Computed values

1. intermetallic Fe₅Co₂Pt₂Ni (space group P4/mmm): SevenNet-l3i5 (machine-learned potential) (remark: doubtful: it relaxed to a cell whose proportions differ from the given one's by over 8%) bulk modulus 104 GPa
2. HfMoN₂ (hafnium molybdenum nitride) (space group P6̄m2): PBE bulk modulus 239 GPa
3. Na₃LiBr₄ (sodium lithium bromide) (space group P4̄3m): PW91 bulk modulus 15 GPa
4. Nb₄CrN₅ (niobium chromium nitride) (space group I4/mmm): PET-OMat-S (machine-learned potential) (remark: not the ground state) bulk modulus 277 GPa
5. ZrWNbC₃ (zirconium tungsten niobium carbide) (space group P3m1): PET-OMAD-S (machine-learned potential) bulk modulus 282 GPa
6. ZrHf₂Nb₂N₅ (zirconium hafnium niobium nitride) (space group R3m): PET-OMAD-S (machine-learned potential) bulk modulus 263 GPa
7. Ba₃GeSe₄ (space group Pm3̄m): revPBE bulk modulus 34 GPa
8. CuCd₃Zn₄O₈ (copper cadmium zinc oxide) (space group Cm): MACE-MPA-0 (machine-learned potential) bulk modulus 106 GPa
9. intermetallic NbV (space group Pm3̄m): PBEsol bulk modulus 185 GPa; vs lab value: NbV (alloy, Im-3m): bulk modulus 153.8 GPa (from elastic constants measured by in-situ neutron diffraction)
10. Pb₃Zn₂S₄Se (space group R3m): MACE-MPA-0 (machine-learned potential) bulk modulus 42 GPa
11. Hg2SSe (space group R-3m): PBE bulk modulus 61 GPa
12. BaCaSi₄ (barium calcium silicide) (space group P2/m): PET-OMAD-S (machine-learned potential) bulk modulus 58 GPa
13. Pb₂CGe (space group P3m1): MACE-MPA-0 (machine-learned potential) bulk modulus 50 GPa
14. TaSiC₂ (space group P3m1), P3m1-ordered, unlike-pair fraction 38%: PET-OMAD-S (machine-learned potential) bulk modulus 203 GPa
15. ZrTa2B3 (space group P-3m1): MACE-MPA-0 (machine-learned potential) bulk modulus 241 GPa
16. Sn₃Si₃N₈ (space group Pm): PET-OMat-S (machine-learned potential) bulk modulus 132 GPa
17. Cd6S5Se (space group P3m1): PBEsol bulk modulus 60 GPa
18. intermetallic TiCuAl (space group P3m1): PET-OMat-S (machine-learned potential) bulk modulus 97 GPa
19. Nb2Cu3Ag (space group R-3m): PET-OMat-S (machine-learned potential) bulk modulus 148 GPa
20. TaMnP (space group P4/nmm): PET-OMat-S (machine-learned potential) bulk modulus 216 GPa
21. AlTaO₄ (aluminum tantalum oxide) (space group Pnc2): PBEsol bulk modulus 212 GPa
22. intermetallic FeNi₂ (space group I4/mmm): EAM (force field) bulk modulus 153 GPa
23. rocksalt SnS: PBE bulk modulus 54 GPa; vs lab value: SnS (Pnma): bulk modulus 36.6 GPa (synchrotron powder XRD under pressure)
24. TiO (titanium oxide) (space group Pm3̄m): PBE bulk modulus 208 GPa
25. In2GaAlAs4 (space group P-42m), on the lattice of In2GaAlSb4: MACE-MPA-0 (machine-learned potential) bulk modulus 20 GPa
26. Sn₂CGe (space group Pmn2₁): PET-OMAD-S (machine-learned potential) bulk modulus 78 GPa
27. ZnSe (zinc selenide) (space group P6₃mc), fixed MnSe cell: PET-OMat-S (machine-learned potential) bulk modulus 34 GPa; vs lab value: unstrained ZnSe (F-43m): bulk modulus 64.57 GPa
28. VNi₃Si₈ (vanadium nickel silicide) (space group Cmmm): PET-OMat-S (machine-learned potential) bulk modulus 134 GPa
29. SiSn (space group P6₃mc): GFN1-xTB (tight binding) bulk modulus 64 GPa
30. Na₃Li₃As₂ (sodium lithium arsenide) (space group P3m1): PBE bulk modulus 27 GPa
31. Al₆N₅P (space group P3m1): PET-OMat-S (machine-learned potential) bulk modulus 153 GPa
32. rutile-type SiO₂: PET-OMat-S (machine-learned potential) bulk modulus 266 GPa; vs lab value: bulk modulus 309.9 GPa (rutile-type (stishovite), 300 K, X-ray diffraction in diamond anvil cell)